First-principles data

Calculations on a neutral gallium-on-silicon antisite defect (Ga$_{Si}$) (site 2 of 3) in GaPt$_3$Si$_4$Sr$_2$ [P$\bar{4}$m2] (30 atoms/cell) with DFT (PBEsol) yield a density of states within about 0.4 eV of the Fermi level of 0.385 states/eV per atom. Calculations on Hf3ZrAl2 [P-3m1] with HSE06 hybrid DFT yield a bulk modulus of 115 GPa. With PET-OMat-S (machine-learned potential), we obtain for BiGa$_4$In [P6/mmm] (remark: doubtful: it relaxed to a cell whose proportions differ from the given one's by over 8%) a shear modulus (Hill average) of 10.34 GPa, a Young's modulus (Hill average) of 28.92 GPa, an elastic constant C11 of 77.17 GPa, an elastic constant C12 of 63.62 GPa, an elastic constant C13 of 20.89 GPa and an elastic constant C33 of 74.17 GPa. Calculations on a neutral germanium-on-aluminum antisite defect (Ge$_{Al}$) in AgAlBaGe$_2$ [I$\bar{4}$m2] (25 atoms/cell) with r2SCAN meta-GGA yield a density of states within about 0.4 eV of the Fermi level of 0.322 states/eV per atom. With DFT (PBEsol), we obtain for a selenium dopant on an indium site (Se$_{In}$) in monoclinic Ge$_2$In$_2$O$_7$ (1/6 substitution) (remark: doubtful: a missing or small moment may come from starting with too little spin, or none) a mean distance from the doped site to its 6 nearest neighbours of 2.094 Å. With SG4, we obtain for the (001) Bi$_2$CaSn$_2$ surface [Cmcm] (9.2 Å thick) (remark: doubtful: it includes the strain energy of another functional's geometry) a surface energy of 0.57 J/m². Calculations on the (110) Ge$_5$Sn surface [Cmc2$_1$] (H-terminated 12.3 Å slab) with DFT (PBEsol) yield an electron affinity of 3.62 eV. Experiment gives Cu2MnS4Si (Pmn21) an ordered moment of 4.1 μB (for Mn, give or take 0.1, at 2 K, by neutron diffraction, on a powder). With r2SCAN meta-GGA, we obtain for Cu$_2$MnS$_4$Si [I$\bar{4}$2m] a largest spin moment on one atom of 4.334 μB. With r2SCAN meta-GGA, we obtain for the (001) surface of TiPd8 [I4/mmm] (7.7 Å film) a work function of 4.79 eV. Calculations on a lithium dopant on a gold site (Li$_{Au}$) in AuCo$_2$Si$_4$ [R$\bar{3}$m] (1/4 substitution) with PET-OMAD-S (machine-learned potential) yield a substitution energy of 0.27 eV. Calculations on the (100) surface of Sc2CoSi2 [P4/mbm] (12.2 Å film) with r2SCAN+rVV10 yield a density of states within about 0.2 eV of the Fermi level of 0.666 states/eV per atom. In the lab, As2Se3 (amorphous) shows an optical gap of 1.8 eV (approximate). Calculations on As$_2$Se$_3$ [P$\bar{3}$m1] with GW (G₀W₀@r2SCAN) yield a calculated band gap of 0.85 eV. With HSE06 hybrid DFT, we obtain for the (110) Pd$_4$RhY$_5$ surface [P4/mmm] (4.9 Å thick) a calculated band gap of 0.00 eV. With DFT (PBEsol), we obtain for a magnesium dopant on an indium site (Mg$_{In}$) (site 8 of 8) in As$_3$In$_8$PSb$_4$ [Pmm2] (1/16 substitution) (remark: doubtful) a net spin moment of the cell of 0.179 μB and a largest spin moment on one atom of 0.034 μB. Calculations on a nanosheet of AsClSe [C2/m] (2-layer-thick film) with HSE06+D3 yield a cleavage energy of 0.20 J/m². With r2SCAN meta-GGA, we obtain for a cadmium dopant on a gallium site (Cd$_{Ga}$) (site 1 of 4) in AlAs$_2$Ga$_4$P$_3$ [R3m] (1/16 substitution) a lattice constant a of 3.919 Å, a lattice constant c of 48.43 Å, a mean distance from the doped site to its 4 nearest neighbours of 2.552 Å and a change in volume per atom of 0.954 %. With HSE06 hybrid DFT, we obtain for a thin (100)-oriented layer of In$_2$Te (about 9 Å thick, with silver in place of the outermost indium) a density of states within about 0.2 eV of the Fermi level of 0.302 states/eV per atom. Calculations on the (100) Bi$_2$Br$_7$Rb surface [P$\bar{1}$] (14.7 Å thick) with HSE06 hybrid DFT yield a calculated band gap of 3.23 eV. Calculations on the (11$\bar{2}$0) CoCuH$_6$K$_2$ surface [P$\bar{3}$m1] (11.1 Å thick) with r2SCAN meta-GGA yield an ionization energy of 3.06 eV. Calculations on a neutral antimony-on-lead antisite defect (Sb$_{Pb}$) (next to 3 Sb) in AsK$_2$Pb$_2$Sb [P3m1] (24 atoms/cell) with HSE06 hybrid DFT yield a calculated widest gap near the Fermi level of 0.358 eV and a calculated gap between filled and empty levels of 0.000 eV. With HSE06 hybrid DFT, we obtain for Cu$_6$GaIn [P$\bar{6}$m2] a density of states within about 0.4 eV of the Fermi level of 0.239 states/eV per atom. With HSE06 hybrid DFT, we obtain for the (11-20) surface of hexagonal perovskite RbCoCl3 [P63/mmc] (10.4 Å film) a largest spin moment on one atom of 2.715 μB. With DFT (PBEsol), we obtain for MnFe3Ni [I4mm] a lattice constant a of 2.781 Å, a lattice constant c of 14.01 Å, a density of 8.618 g/cm³, a mean distance to the nearest neighbour of 2.404 Å and a shortest distance between two atoms of 2.390 Å. With DFT (PBEsol), we obtain for a sodium dopant on a silicon site (Na$_{Si}$) in SiZr$_2$ [I4/mcm] (25% Na-doped) a density of states within about 0.4 eV of the Fermi level of 0.768 states/eV per atom.